Computed values

PBEsol+SOC predicts that a (10-10)-oriented hexagonal PdNi5 surface (P-62m) (7.5 Å thick film) has a N(E) within ~0.2 eV of E_F of 1.672 states/eV per atom, a maximum local spin moment of 0.825 Bohr magnetons and a maximum absolute site-resolved orbital moment m_orb of 0.116 Bohr magnetons.

AM05 predicts that tetragonal NiCu6Zn (P4/mmm) has a N(E) within ~0.4 eV of E_F of 0.367 states/eV per atom.

r2SCAN predicts that a substitutional Mn impurity at the Ti site (site 1 of 4) in rhombohedral ordered Hf0.5Ti0.5C (R3m) (8.33% Mn-doped) has a unit-cell edge length a of 3.180 Å, a c-axis lattice parameter of 61.87 Å, a mean distance between the dopant and its 6 nearest neighbours of 2.188 Å and an atomic volume change ΔΩ/Ω_0 of -0.419 %.

BLYP gives rhombohedral Ca2Pd3Ag (R-3m) (remark: doubtful: it includes the strain energy of another functional's geometry) a heat of formation of -0.71 eV atom⁻¹.

PET-MAD-S 1.6 (machine-learned potential) gives trigonal ordered Ta0.75Nb0.25Se2 (P-3m1) (remark: doubtful: it includes the strain energy of another functional's geometry) a TaSe2–NbSe2 mixing energy (P-3m1 endmembers as reference) of 1.579 meV atom⁻¹.

SOGGA predicts that a substitutional Br impurity at the S site in tetragonal CuBS2 (I-42d) (1/16 substitution) has a computed largest energy gap near the Fermi level of 0.905 eV and a computed energy gap between occupied and unoccupied states of 0.000 eV. Measurements on CuBS2 (I-42d) find an optical gap of 3.61 eV (at an unstated temperature, by diffuse reflectance, on a powder).

PBEsol predicts that orthorhombic K2NaP (Cmcm) has a computed electronic band gap of 0.41 eV.

LDA gives tetragonal Ca2ZnN2 (I4/mmm) a heat of formation of -1.00 eV atom⁻¹. In experiments on it, the formation enthalpy is -379 kJ/mol, or -0.785 eV/atom (298 K, calorimetry).

HSE06 predicts that a (110)-oriented L10 PtHg surface (4.2 Å thick film) has a computed electronic band gap of 0.00 eV.

PBEsol gives a (100)-oriented tetragonal ScNbSi surface (P4/nmm) (3.8 Å thick film) a computed electronic band gap of 0.00 eV.

r2SCAN predicts that the (11-20) surface of CdInAsS (R3m) (12.7 Å film) has a surface energy σ of 0.49 J m⁻².

PBEsol gives the (101) surface of BaRh2Ge2 (I4/mmm) (7.9 Å film) a WF of 3.97 eV.

PBEsol gives orthorhombic CoIr2Ni3GeSi5 (Pmm2) a reflectance (589 nm) of 47.58 %, an index of refraction at 589 nm of 3.720, an extinction coefficient at 589 nm of 2.471, an index of refraction at 193 nm of 2.158 and an extinction coefficient at 193 nm of 2.609.

PBEsol gives a substitutional Hf impurity at the Ca site in orthorhombic calcium zirconium trioxide (1/8 substitution) a substitution energy of 3.19 eV.

LDA predicts that orthorhombic Sr2TaNO3 (Cmcm) (remark: doubtful) has a hole effective mass m_h* harmonically averaged over directions of 0.395 m_0.

OFR2 predicts that a (100)-oriented monoclinic V10Mn surface (C2/m) (6.9 Å thick film) has a WF of 3.87 eV.

PBEsol predicts that a neutral missing Sn atom (site 2 of 2) in tetragonal Pd9GaSn2 (I4mm) (calculated in a cell of 24 atoms) has a N(E) within ~0.4 eV of E_F of 0.711 states/eV per atom.

r2SCAN gives orthorhombic Ti3VO8 (Immm) a N(E) within ~0.4 eV of E_F of 0.183 states/eV per atom, a spin polarisation of the electronic states near the Fermi level of 90.32 % and a maximum local spin moment of 0.938 Bohr magnetons.

PET-MAD-S 1.6 (machine-learned potential) gives tetragonal Zr5Ti2N7 (I4/mmm) an elastic tensor component C44 of 103.3 GPa and a VRH Poisson's ratio of 0.242.

HSE06 gives a substitutional F impurity at the O site (site 1 of 3) in orthorhombic Sr4Fe4O11 (Cmmm) (1/22 substitution) (remark: not the ground state) a substitution energy of -1.73 eV.

HSE06 predicts that the (110) surface of Er2Si2O7 (C2/m) (5.3 Å film) has a computed electronic band gap of 5.14 eV.

HSE12s gives a substitutional Cd impurity at the Zn site in orthorhombic ordered Mg2.5Zn0.5Ag (Pbam) (1/4 substitution) a N(E) within ~0.4 eV of E_F of 0.258 states/eV per atom.

PBEsol gives a neutral missing Cl atom in tetragonal cesium tetrachloroplatinate(II) (P4/mmm) (calculated in a cell of 28 atoms) a net magnetic moment of the simulation cell (spin only) of 1 Bohr magnetons and a maximum local spin moment of 0.472 Bohr magnetons.

r2SCAN gives neutral antisite Hf on the Ti sublattice in rhombohedral Cr2TiHf2N5 (R-3m) (calculated in a cell of 40 atoms) an average nearest-neighbor outward relaxation at the defect site of 0.029 Å and a largest displacement of a host atom of 0.047 Å.

HSE06 predicts that a neutral missing O atom in rhombohedral Ba2BiNbO6 (R-3) (calculated in a cell of 30 atoms) has a computed largest energy gap near the Fermi level of 2.022 eV and a computed energy gap between occupied and unoccupied states of 2.022 eV. Experimentally, Ba2BiNbO6 (double perovskite, R-3) has a band gap of 2.8 eV (film, 300 K, UV-vis-NIR absorption).

MACE-MPA-0 (machine-learned potential) gives a substitutional Ga impurity at the Ta site in L12 TaCo3 (Pm-3m) (1/8 substitution) a substitution energy of 0.88 eV.

r2SCAN gives monoclinic La2Ir2Al3 (C2/m) a θ_D^el of 270.6 K.

PET-OMat-S (machine-learned potential) predicts that a substitutional Sb impurity at the Te site (site 1 of 6) in triclinic MgCd3Hg2Te6 (P1) (1/12 substitution) has a substitution energy of 1.51 eV.

r2SCAN predicts that a (010)-oriented orthorhombic Y6Zn5Al surface (Cmmm) (15.0 Å thick film) has a WF of 3.58 eV.

r2SCAN predicts that a (100)-oriented orthorhombic ordered Ga0.5Al0.5Sb surface (Pmn2_1) (17.3 Å thick film) has a computed electronic band gap of 0.99 eV.

r2SCAN+SOC gives a (10-10)-oriented trigonal Sc3RuPt2 surface (P-3m1) (3.9 Å thick film) a N(E) within ~0.2 eV of E_F of 0.632 states/eV per atom.

WC predicts that a (010)-oriented monoclinic ordered K0.5Na0.5TlO surface (Cm) (5.3 Å thick film) has an EA of 2.20 eV.